Crystal; Functional; Lattice constant a [Å]; ρ [g/cm3]; Average nearest-neighbor distance [Å]; Average distance from Nd to its 8 nearest neighbors [Å]; measured
pyrochlore neodymium zirconium oxide; GGA-PBEsol; 10.60; 6.504; 2.143; 2.488; a = 10.691 Å (cubic pyrochlore, 300 K, powder XRD), density = 6270 kg/m³